Task: estimate the PBEsol result for full-Heusler Ru2SiV (at 2.5 GPa) (remark: not the ground state; without LO-TO splitting).
Answer: maximum zone-center phonon frequency (no LO-TO splitting) 308 cm-1

Task: estimate the r2SCAN result for Ag3HfNaS4 in P-43m.
Answer: ΔE_f -0.90 eV atom⁻¹

Q: What does MACE-MPA-0 (machine-learned potential) give for SnTaTi2 in Cmcm?
A: The ΔE_f is -0.27 eV atom⁻¹.

Task: estimate the GFN1-xTB (tight binding) result for MoS4Zr in Pm (+3% biaxial strain parallel to (001)) (remark: doubtful: it relaxed to a cell whose proportions differ from the given one's by over 8%).
Answer: density of states within about 0.2 eV of the Fermi energy 0.541 states/eV per atom, strain-induced change in total energy 17.59 meV atom⁻¹ and mean in-plane stress (negative in compression) 4.595 GPa

Task: estimate the DD-r²SCANH result for CaZn2TeO6 in R3.
Answer: computed bandgap 5.13 eV

Q: What does r2SCAN give for CuNiZr4 in I422?
A: The theoretical density is 7.236 g/cc, the average nearest-neighbor distance ⟨d_NN⟩ is 2.719 angstrom, the cell parameter a is 6.575 angstrom, the c-axis length is 5.172 angstrom and the ⟨d⟩ from the Cu site to its 10 NNs is 2.746 angstrom.

Q: What does AM05 give for GaRu2SiY in I4mm?
A: The computed bandgap is 0.00 eV.

Task: estimate the HSE06 result for HgNa2S2Se2Sn in C2.
Answer: computed bandgap 2.26 eV

Q: What does PBEsol give for AgNiP in F-43m?
A: The bulk modulus is 141 GPa.

Task: estimate the DD-RSH-CAM result for zincblende cadmium(II) telluride in F-43m (+1% uniaxial deformation along [111], cell otherwise fixed).
Answer: computed minimum direct band gap 1.498 eV
Experimentally, unstrained CdTe (β, F-43m) has a band gap of 1.44 eV (300 K).

Q: What does r2SCAN give for ScAlN2 in P4/nmm?
A: The C33 is 439.3 GPa, the C44 is 207.3 GPa, the isotropic Poisson ratio (VRH) is 0.190, the polycrystalline P-wave velocity is 10.55 km s⁻¹, the speed of sound (shear waves, polycrystal) is 6.522 km s⁻¹ and the Debye temperature from elastic constants is 993.4 K.

Q: What does HSE06+BSE give for Al2O7Si2 in C2/m?
A: The index of refraction n at a wavelength of 589 nm accounting for electron-hole attraction is 1.754.
When Al2O7Si2 (high-pressure phase) is measured, the refractive index is 1.757 (at 589 nm, mean index, synthesised above about 100 kbar, possible OH content).

Task: estimate the HSE06 result for Ti5Ru in Cmmm (+3% uniaxial strain along [100]).
Answer: mean atomic volume 16.4 Å³ per atom

Task: estimate the BEEF-vdW result for Zr2Nb2CN in P3m1.
Answer: ΔE_f -0.76 eV atom⁻¹

Task: estimate the PET-OMat-S (machine-learned potential) result for CuLa2Ni2 in Immm.
Answer: Voigt–Reuss–Hill shear modulus 20.36 GPa, VRH Young's modulus 56.08 GPa, isotropic Poisson ratio (VRH) 0.377, polycrystalline P-wave velocity 3.660 km s⁻¹, speed of sound (shear waves, polycrystal) 1.625 km s⁻¹ and Debye temperature from elastic constants 201.9 K

Task: estimate the HSE06 result for AlB2-type vanadium diboride (-1.5% uniaxial strain parallel to [0001]).
Answer: frequency of the lowest Γ-point optical mode (negative values denote imaginary frequencies) 503.5 cm-1

Q: What does TM give for FeMn2Sn in F-43m?
A: The density of states within about 0.2 eV of the Fermi energy is 0.866 states/eV per atom, the average Fermi velocity is 2.587 10⁵ m/s, the spin polarization near E_F is -9.82 % and the maximum local spin moment is 3.121 Bohr magnetons.

Task: estimate the MS2 result for niobium(II) oxide in Pm-3m.
Answer: mean atomic volume 12.4 Å³ per atom
In experiments on it, the volume is 12.44 Å³/atom (diffraction).

Task: estimate the LDA result for Ge4Mn in Im-3m.
Answer: total magnetic moment per atom 0.52 μB/atom

Task: estimate the r2SCAN result for Br5Li2NaTl2 in Cm.
Answer: average high-frequency dielectric constant 3.611 and mean long-wavelength refractive index 1.900

Q: What does r2SCAN give for Nb2Cr3Mo in R-3m?
A: The theoretical density is 8.284 g/cc, the average nearest-neighbor distance ⟨d_NN⟩ is 2.627 angstrom, the cell parameter a is 4.960 angstrom, the c-axis length is 12.35 angstrom, the avg. distance from Cr to its 6 NNs is 2.489 angstrom and the avg. distance from Mo to its 6 NNs is 2.508 angstrom.

Q: What does PBEsol give for LaZnN in P42/mmc?
A: The mean atomic volume is 17.7 Å³ per atom.

Task: estimate the r2SCAN result for Al4As4BSb in Imm2.
Answer: frequency of the lowest Γ-point optical mode (negative values denote imaginary frequencies) 58.71 cm-1, direction-averaged lattice contribution to the thermal conductivity at 300 K 19.18 W/(m K) and κ_l,avg (300 K, no isotope scattering) 19.30 W/(m K)

Q: What does LDA give for ordered In0.4Al0.6As0.4Sb0.6 in Imm2?
A: The mean atomic volume is 27.9 Å³ per atom.

Q: What does PBEsol give for BaCaTe2 in R3m?
A: The ΔE_f is -1.66 eV atom⁻¹.

Task: estimate the optPBE-vdW result for Mg3CdO4 in Imm2.
Answer: mean atomic volume 12.6 Å³ per atom

Q: What does optB88-vdW give for ordered Zn0.5Cd0.5Cl2 in P2221?
A: The ΔE_f is -1.31 eV atom⁻¹.

Task: estimate the r2SCAN result for potassium iodate in R3c.
Answer: mean atomic volume 17.8 Å³ per atom
In experiments on KIO3 (P1), the volume is 17.76 Å³/atom (diffraction).

Q: What does PBEsol give for Nb2S5 in C2/m?
A: The ΔE_f is -0.65 eV atom⁻¹.

Task: estimate the PBEsol result for L10 IrV in P4/mmm (+0.5% biaxial strain parallel to (100)).
Answer: frequency of the lowest Γ-point optical mode (negative values denote imaginary frequencies) 176.5 cm-1

Task: estimate the WC result for hcp elemental magnesium in P63/mmc (-3.6% uniaxial deformation along [11-20], cell otherwise fixed) (remark: doubtful).
Answer: strain-induced change in total energy 6.549 meV atom⁻¹

Q: What does rVV10 give for ordered AlPSe2.5S0.5 in Cm?
A: The highest zone-center phonon frequency of the computed cell is 444.1 cm-1 and the ΔH_mix relative to AlPSe3 (C2/m) and AlPS3 (C2/m) is 34.99 meV atom⁻¹.